r2SCAN gives Sc₂GaN₃ [C2/c] (remark: without LO-TO splitting) a highest Γ-point phonon frequency of 665 cm⁻¹.
PBEsol gives ordered Sn₀.₂Ge₀.₈ [Imma] ((100) plane strained biaxially by +1.2%) (remark: without LO-TO splitting) a highest Γ-point phonon frequency of 263 cm⁻¹.
AM05 predicts that B2 CoGa [Pm-3m] (+6.75% shear strain between [001] and [110]) has a minimum optical phonon frequency ω_min at the Γ point (imaginary modes negative) of 208.2 cm⁻¹.
OFR2 gives HfMo₃ [P4/mmm] a DOS near EF (about ±0.2 eV) of 0.740 states/eV per atom and an average band velocity magnitude at EF of 6.049 10⁵ m/s.
SOGGA gives Pd₄AuCuSn₂ [Amm2] an E_form of -0.42 eV/atom.
AM05 gives ε-FeSi-type nickel monosilicide (uniaxial strain ∥ [001]: +2.4%) a DOS near EF (about ±0.2 eV) of 0.317 states/eV per atom, an elastic strain energy of 2.091 meV atom⁻¹ and a σ (uniaxial, tension positive) of 2.033 GPa.
HSE06 gives LaPt₄Al₃ [R3̄m] ((112̄0) plane strained biaxially by +0.75%) a DOS near EF (about ±0.2 eV) of 0.235 states/eV per atom, an elastic strain energy of 1.278 meV atom⁻¹ and an avg. in-plane stress (+ = tension) of 1.506 GPa.
PBEsol gives BaCaCu2Zn2 [P-3m1] a compression modulus of 43 GPa.
PET-OMat-S (machine-learned potential) predicts that HfTiCN [P2/m] has a minimum optical phonon frequency ω_min at the Γ point (imaginary modes negative) of 113.7 cm⁻¹.
HSE06 predicts that CdLa₂SiO₆ [R3̄] (cell parameters taken from MgLa₂SiO₆) has a calculated minimum direct energy gap of 6.210 eV.
r²SCAN+rVV10 gives YNiHgGe₂ [I4̄m2] a V/N of 18.3 Å³ per atom.
r2SCAN predicts that W₃Ge [Pm3̄n] has an E_form of 0.17 eV/atom.
r2SCAN gives Ag₂Zn [I4/mmm] (biaxially strained by +2.4% in the (100) plane, cell otherwise fixed) a calculated band gap Eg of 0.00 eV.
vdW-DF-cx predicts that Au₇Si [Fm3̄m] has a minimum optical phonon frequency ω_min at the Γ point (imaginary modes negative) of -35.84 cm⁻¹.
PET-OMAD-S+D3(BJ) (machine-learned potential) predicts that HfZr₂S₂Se₄ [P3m1] has a C44 of 23.36 GPa and a ν_VRH of 0.215.
PBEsol predicts that L21 YCu₂In has a V/N of 17.5 Å³ per atom. In experiments on it, the volume is 17.98 Å³/atom (diffraction).